Calculated properties

* orthorhombic CdMnSe3Zn (space group Imm2): DFT (PBEsol) (remark: not the ground state) highest spin moment of any atom 4.252 μB
* GeBiSbSe4 (space group R3m), -0.75% biaxial strain in the (0001) plane: DFT-LDA average DOS within approximately ±0.2 eV of the Fermi level 0.375 states/eV per atom
* trigonal AsInNSb (space group P3m1), on the lattice of InGaNAs: DFT (PBEsol) (remark: without LO-TO splitting) highest-frequency Γ mode without LO–TO splitting 443 cm^-1
* orthorhombic GeO8SiSn2 (space group Imm2): SevenNet-0+D3(BJ) (machine-learned potential) volume 10.6 Å3/atom
* orthorhombic Ge2TiW (space group Pmm2), -1.5% uniaxial strain along [001]: r²SCAN+rVV10 average DOS within approximately ±0.2 eV of the Fermi level 0.391 states/eV per atom, mean magnitude of the group velocity on the Fermi surface 6.321 10⁵ m/s
* monoclinic Ag2As2S3Te3 (space group Cm), on the lattice of Ag2Sb2S3Te3: DFT (PBE) average DOS within approximately ±0.2 eV of the Fermi level 0.337 states/eV per atom
* tetragonal MnSb2Sr (space group I-4m2), at 8 GPa: rev-vdW-DF2+U total magnetic moment per atom 0.00 μ_B/atom
* trigonal C2Hf3Mo3N4 (space group P-3m1): r2SCAN meta-GGA (remark: doubtful) ΔHf -0.55 eV/atom
* K2CaC2O6 (space group R-3m), +3% biaxial strain in the (0001) plane, other dimensions held: PBE+D4 theoretical minimum direct energy gap 4.266 eV
* rhombohedral Ag5F8Ni (space group R-3m): PBE+U total magnetic moment per atom 0.21 μ_B/atom
* tetragonal CrN2Nb (space group P4/mmm): MACE-MPA-0 (machine-learned potential) polycrystalline shear modulus in the Voigt-Reuss-Hill approximation 56.04 GPa, Young's modulus (Voigt–Reuss–Hill average) 155.3 GPa, C11 306.4 GPa, C12 263.2 GPa, C13 113.5 GPa, C33 452.9 GPa
* cubic aluminum nitride (AlN) (space group Fm-3m), at 10 GPa: LAK volume 8.0 Å3/atom [observed: AlN (P63mc) at ambient pressure: volume 10.43 Å³/atom (diffraction)]
* WTiS2Se2 (space group Cm): GFN1-xTB (tight binding) (remark: without LO-TO splitting) highest-frequency Γ mode without LO–TO splitting 385 cm^-1
* tetragonal KLaO6Ti2 (space group P4/mmm), started as Amm2: HSE06 hybrid DFT theoretical minimum direct energy gap 3.587 eV
* cubic AlMnNi2 (space group Fm-3m), +3% uniaxial strain along [001], other dimensions held: DFT (PBEsol) total magnetic moment per atom 1.03 μ_B/atom
* rhombohedral lutetium(III) selenide (Lu2Se3) (space group R-3c), on the lattice of Lu2S3: TPSS (remark: doubtful: the result may have an error that comes from the set-up or the analysis) electron effective mass 0.51 m_0
* PtHg2 (space group P4/mmm), -1.5% uniaxial strain along [110]: WC (remark: doubtful) mean magnitude of the group velocity on the Fermi surface 9.011 10⁵ m/s
* orthorhombic Ba2GaNbO6 (space group Pmm2): WC electron effective mass 0.66 m_0
* rhombohedral AsIZn2 (space group R3m), -1% biaxial strain in the (0001) plane: WC theoretical E_gap 0.30 eV
* hexagonal Pd3Si2 (space group P-6m2): DFT (PBEsol) minimum optical phonon frequency ω_min at the Γ point (imaginary modes negative) -90.34 cm^-1
* tetragonal ordered W0.75Mo0.25O3 (space group I4mm), +0.8% uniaxial strain along [001]: DFT (PBEsol) strain-induced change in total energy 0.351 meV/atom, applied uniaxial stress (σ > 0 for tension) 1.209 GPa
* zinc-blende GeC (space group F-43m), +2% biaxial strain in the (001) plane: DFT (PBEsol) electron effective mass 0.33 m_0
* AuBiCl4 (space group Cmmm): r²SCAN+D3(BJ) theoretical E_gap 1.20 eV
* tetragonal I2Mg4NSb (space group I-4m2): DFT-LDA volume 23.3 Å3/atom
* trigonal Al3In2N6Sc (space group P3m1): DFT (PBEsol) ΔHf -0.93 eV/atom
* hexagonal manganese monosilicide (MnSi) (space group P63/mmc), started as NiAs type: optB88-vdW (remark: doubtful: it includes the strain energy of another functional's geometry) ΔHf -0.22 eV/atom [observed: MnSi (P213): formation enthalpy -14.48 kcal/mol (298 K)]
* cubic Hf3N4Nb (space group Pm-3m): DFT (PBE) Poisson's ratio from the Hill-averaged bulk and shear moduli 0.272, longitudinal wave speed cL in a polycrystal 6.212 km s⁻¹, aggregate shear-wave velocity VS 3.478 km s⁻¹, Debye temperature from elastic constants 511.5 K
* hexagonal tungsten disulfide (WS2) (space group P63/mmc): GW (G0W0@LDA) theoretical E_gap 1.25 eV [observed: band gap 1.35 eV (2H, single crystal, 300 K, indirect, optical absorption)]
* cubic perovskite cesium germanium iodide: r2SCAN meta-GGA hole effective mass (harmonic mean over directions) 0.058 m_0
* hexagonal PbSe2Zn (space group P-6m2): rev-vdW-DF2 (remark: doubtful) theoretical E_gap 0.23 eV
* Co2NiGe6 (space group P-3m1), at 6 GPa: DFT-LDA volume 13.8 Å3/atom
* tetragonal CdPb3Te4 (space group I4/mmm): r2SCAN meta-GGA volume 33.2 Å3/atom